Task: estimate the DFT (PBEsol) result for SrCP2 [R-3m] (remark: doubtful).
Answer: static relative permittivity 15

Q: What does DFT (PBE) give for layered LiRhO2?
A: The static relative permittivity is 31.

Q: What does DFT (PBEsol) give for Zn4TeSe3 [P-43m] (remark: doubtful)?
A: The static relative permittivity is 11.

Q: What does DFT (PBEsol) give for Y2InN3 [P-3m1]?
A: The static relative permittivity is 43.

Task: estimate the DFT (LDA) result for LiBeSb [P4/nmm] (remark: doubtful).
Answer: static relative permittivity 17

Task: estimate the DFT (PBEsol) result for BeTe [F-43m].
Answer: static relative permittivity 9

Task: estimate the DFT (PBEsol) result for α-cesium chloride [Pm-3m] (at 4.5 GPa).
Answer: static relative permittivity 6
In the lab, CsCl (Pm-3m) at ambient pressure shows a static permittivity of 7.2.

Task: estimate the DFT (PBEsol) result for Nb4Fe3RuSb4 [P-43m] (remark: doubtful).
Answer: static relative permittivity 42

Q: What does DFT (PBEsol) give for LuScP2O8 [I-4m2]?
A: The static relative permittivity is 11.

Q: What does DFT (PBEsol) give for BGaAl2N4 [I-4]?
A: The static relative permittivity is 10.

Q: What does DFT (PBEsol) give for antifluorite potassium telluride?
A: The static relative permittivity is 6.

Task: estimate the DFT (PBEsol) result for YGaN2 [P3m1] (remark: doubtful).
Answer: static relative permittivity 14

Q: What does DFT (PBEsol) give for half-Heusler TiNiGe [F-43m]?
A: The static relative permittivity is 28.

Q: What does DFT (LDA) give for Al4SbAs3 [P-43m] (remark: doubtful)?
A: The static relative permittivity is 12.

Task: estimate the DFT (PBEsol) result for 2H-silicon carbide (+3% biaxial strain in the (0001) plane).
Answer: static relative permittivity 11
As measured, unstrained SiC (wurtzite, P63mc) has a static permittivity of 10 (298 K).

Q: What does DFT (LDA) give for KNaTe [P4/nmm]?
A: The static relative permittivity is 8.

Task: estimate the DFT (PBEsol) result for Rb2O6IBr [R3m].
Answer: static relative permittivity 7

Task: estimate the DFT (PBEsol) result for Sc2InAlN4 [R3m].
Answer: static relative permittivity 38

Task: estimate the DFT (LDA) result for BaSr2Al3Si3H3 [R3] (remark: doubtful).
Answer: static relative permittivity 20

Task: estimate the DFT (PBEsol) result for K4Li4TeS3 [I4mm].
Answer: static relative permittivity 9

Q: What does DFT (PBEsol) give for CsRb3F4 [Pm-3m]?
A: The static relative permittivity is 8.

Q: What does DFT (PBEsol) give for NaLi2Rh3O6 [C2/m]?
A: The static relative permittivity is 23.

Task: estimate the DFT (PBEsol) result for GaAl2P2As [Cm].
Answer: static relative permittivity 12

Task: estimate the DFT (PBEsol) result for SrCaMg4Sb4 [C2/m] (remark: doubtful).
Answer: static relative permittivity 17